Simulation summary

DFT (PBE) run on Bi2NiPd in #164, (11-20) surface, 4.2 Å thin film finished: work function Φ = 3.71 eV
PET-OMat-S (machine-learned potential) run on Cr3S4 in #12, (001) surface, 15.5 Å thin film (remark: not the ground state) finished: surface formation energy = 1.25 J/m²
PW91 run on AgZr2 in #139, (001) surface, 17.9 Å thin film finished: work function Φ = 3.88 eV
DFT (PBE) run on BiS2Tl in #166 finished: volume = 27.8 A^3/atom; vs experiment: volume = 26.59 Å³/atom (295 K, diffraction)
DFT (PBE) run on As2CaZn2 in #164, (11-20) surface, 8.4 Å thin film finished: surface formation energy = 0.60 J/m²
rigid-ion Morse (force field) run on ordered Ge0.25Si0.75O2 in #47 finished: volume = 8.6 A^3/atom
PBE+D3(BJ) run on ZrTe2 in P-3m1, sheet, 3 layers finished: avg. NN distance rNN = 2.884 Å, vertical height h between the lowest and highest atoms = 16.81 Å, mean spacing of neighbouring layers = 6.569 Å
DFT (PBE) run on Ge2Se3Sn4Te3 in #6, point defect Bi_Te (site 1 of 3), 1/6 substitution (remark: doubtful: it includes the strain energy of another functional's geometry) finished: substitution energy E_sub = 0.97 eV
rigid-ion Morse (force field) run on MgO3Si in #12, (001) surface, 11.1 Å thin film finished: surface formation energy = 1.60 J/m²
DFT (PBEsol) run on GeHSn, 2D slab, bromine replacing the outermost hydrogen (remark: doubtful: the k-points may have missed a band edge, or a crossing of bands) finished: electron affinity χ = 5.75 eV
DFT (LDA) run on rock-salt LaSb in #225 finished: density of states within about 0.4 eV of the Fermi energy = 0.173 states/eV per atom
DFT (PBEsol) run on GeSiTi in #12 finished: minimum nearest-neighbour distance = 2.413 Å
DFT (PBE) run on CoCu3Sn4 in #164, (10-10) surface, 10.4 Å thin film finished: density of states within about 0.2 eV of the Fermi energy = 0.567 states/eV per atom
DFT (PBEsol) run on HfV3Si4Ge4 in C222 finished: density of states within about 0.4 eV of the Fermi energy = 0.474 states/eV per atom, excess enthalpy over a mechanical mixture of F222 VSiGe and F222 HfSiGe = 34.88 meV atom⁻¹
HSE06@PBE run on wurtzite ClLi finished: calculated minimum direct band gap = 7.157 eV; vs experiment: ClLi (Fm-3m): band gap = 9.4 eV
r²SCAN+rVV10 run on BiSbSe2Te in R3m finished: effective mass of electrons = 0.15 m0
SevenNet-l3i5 (machine-learned potential) run on ordered Ga0.5Al0.25In0.25Sb in #6 finished: excess enthalpy over a mechanical mixture of R3m GaAlSb2 and R3m GaInSb2 = 1.717 meV atom⁻¹
DFT (r2SCAN) run on Ge2Si2TaW in #12, (100) surface, 12.3 Å thin film finished: density of states within about 0.2 eV of the Fermi energy = 0.496 states/eV per atom
PW91 run on Ge2NiPt in #26, (010) surface, 11.9 Å thin film (remark: doubtful: it includes the strain energy of another functional's geometry) finished: surface formation energy = 1.67 J/m²
DFT (PBE) run on AuSb2 in Pa-3, (001) surface, 6.8 Å film (remark: doubtful: the cells may differ in a second way, such as a distortion that only some of them made, so their differences needn't come from the stated change) finished: density of states within about 0.2 eV of the Fermi energy = 0.653 states/eV per atom
MACE-MPA-0 (machine-learned potential) run on GeSi2N4 in Pm, O substituting for N (site 5 of 8), 1 in 16 finished: substitution energy E_sub = -1.67 eV
DFT (PBEsol) run on AlCoN2Ti4 in #187, (11-20) surface, 4.4 Å thin film finished: surface formation energy = 2.44 J/m²
PET-OMat-S+D3(BJ) (machine-learned potential) run on ordered Hf0.5Zr0.5SiS in #74 finished: G_Hill = 102.3 GPa, aggregate Young's modulus Y (VRH) = 244.7 GPa, highest Γ-point phonon frequency of the simulation cell = 407.4 cm⁻¹, excess enthalpy over a mechanical mixture of P4/nmm ZrSiS and P4/nmm HfSiS = 0.792 meV atom⁻¹, VRH Poisson's ratio = 0.196, longitudinal sound speed in the polycrystalline material = 6.401 km/s
Stillinger-Weber (force field) run on SSeTe4Zn6 in #21 finished: bulk elastic modulus = 71 GPa
DFT (LDA) run on YPb3 in Pm-3m, (111) surface, 17.0 Å film (remark: doubtful) finished: density of states within about 0.2 eV of the Fermi energy = 0.746 states/eV per atom
SevenNet-l3i5 (machine-learned potential) run on ordered InAs0.5Sb0.5 in #156 finished: volume = 33.0 A^3/atom
HSE06@PBE run on tetragonal GeO2, (001) surface, 4.3 Å thin film finished: ionization potential (IP) = 8.28 eV
DFT (PBE) run on ordered Ba0.5Sr0.5F2 in #129, (100) surface, 4.2 Å thin film (remark: doubtful: it includes the strain energy of another functional's geometry) finished: surface formation energy = 0.40 J/m²
hybrid DFT (HSE06) run on MoSi6W2 in #21 finished: calculated band gap = 0.36 eV
DFT (PBEsol) run on Al2Co3Cu3 in #166, (10-10) surface, 5.8 Å thin film finished: avg. NN distance rNN = 2.355 Å, slab thickness between the outermost nuclei = 5.043 Å, minimum nearest-neighbour distance = 2.281 Å
DFT (PBE) run on FeLiP in #129, point defect Fe_Li^×, cell size N_atoms = 24 finished: mean radial shift ⟨Δr⟩ of the defect's first neighbours (negative if inward) = -0.020 Å, largest host-atom relaxation distance = 0.084 Å
DFT (PBEsol) run on pyrite PdSe2, point defect V_Pd^×, cell size N_atoms = 24 finished: mean radial shift ⟨Δr⟩ of the defect's first neighbours (negative if inward) = 0.001 Å, largest host-atom relaxation distance = 0.076 Å